First-principles data

Within HSE06 hybrid DFT, ZnGeAsP (#81) (2 + 2 superlattice) is found to have a calculated band gap of 1.69 eV.
NbWS<sub>2</sub>Se<sub>2</sub> (#6) (2 + 2 superlattice) was studied in DFT-LDA, where its calculated band gap equals 0.00 eV.
CsSnIClBr (#47) (1 + 1 superlattice) was studied in r2SCAN meta-GGA, where its calculated band gap equals 0.49 eV.
Ba<sub>3</sub>NBi (#194) was studied in HSE06 hybrid DFT, where its calculated band gap equals 1.25 eV.
Within B3PW91, ScAlN2 (P3m1) is found to have a calculated band gap of 4.95 eV.
Within DFT (PBEsol), FeNiB<sub>2</sub> (#38) is found to have a calculated band gap of 0.00 eV.
ordered Al<sub>0.5</sub>Ga<sub>0.5</sub>P<sub>0.5</sub>As<sub>0.25</sub>Sb<sub>0.25</sub> (#8) (2 + 2 superlattice) was studied in HSE06@PBE, where its calculated band gap equals 1.24 eV.
Within HSE06@PBE, a 2D sheet of MoSe<sub>2</sub> (two layers, parallel, Se over a hollow) is found to have a calculated band gap of 1.71 eV.
Within GW (G₀W₀@PBE), ferroelectric LiTaO3 (R3c) is found to have a calculated band gap of 5.41 eV. As measured, it has a band gap of 4.7 eV.
Within SCAN, Mn<sub>6</sub>Hg<sub>2</sub>CN (#123) is found to have a calculated band gap of 0.00 eV.
Within DFT-LDA, a 2D sheet of BN (two layers, parallel, N over B) is found to have a calculated band gap of 4.29 eV.
Within DFT (PBE), In2Ga2Sb3As (Pm) (2 + 2 superlattice) is found to have a calculated band gap of 0.00 eV.
ordered Sc<sub>0.25</sub>In<sub>0.5</sub>Ga<sub>0.25</sub>N (#166) was studied in DFT (PBE), where its calculated band gap equals 1.26 eV.
Within HSE06@PBE, A-type Y<sub>2</sub>O<sub>3</sub> is found to have a calculated band gap of 5.90 eV. As measured, Y2O3 (Ia-3) has a band gap of 5.6 eV (approximate).
Within rev-vdW-DF2, ordered Hf<sub>0.25</sub>Zr<sub>0.25</sub>Ti<sub>0.5</sub>Ge (#25) (1 + 1 superlattice) is found to have a calculated band gap of 0.00 eV.
Within HSEsol, LaScAl2O6 (P4/mmm) (2 + 2 superlattice) is found to have a calculated band gap of 3.13 eV.
Within DFT (PBE), a sheet of WTe2 (two layers, parallel, Te over W) is found to have a calculated band gap of 1.06 eV.
ordered Hf<sub>0.5</sub>Ti<sub>0.5</sub>TaN<sub>2</sub> (#10) was studied in DFT (PBEsol), where its calculated band gap equals 0.00 eV.
vacancy-ordered double perovskite Cs<sub>2</sub>WCl<sub>6</sub> (#225) was studied in DFT (PBEsol), where its calculated band gap equals 0.00 eV.
Within B3LYP, GaSb is found to have a calculated band gap of 0.99 eV. As measured, GaSb (F-43m) has a band gap of 0.8 eV (80 K, optical absorption edge).
Within r2SCAN meta-GGA, LiSbS<sub>2</sub> (#123) is found to have a calculated band gap of 0.00 eV.
Within PBEsol+D3(BJ), a 2D sheet of Sb<sub>2</sub>SeTe<sub>2</sub> (two layers, turned 180°, Te over Sb) is found to have a calculated band gap of 0.40 eV.
Within PBE+D3(BJ), InBNAs (#160) is found to have a calculated band gap of 0.00 eV.
ordered Cd<sub>0.25</sub>Zn<sub>0.75</sub>Se<sub>0.25</sub>S<sub>0.25</sub>Te<sub>0.5</sub> (#156) (1 + 1 superlattice) was studied in B3LYP, where its calculated band gap equals 1.01 eV.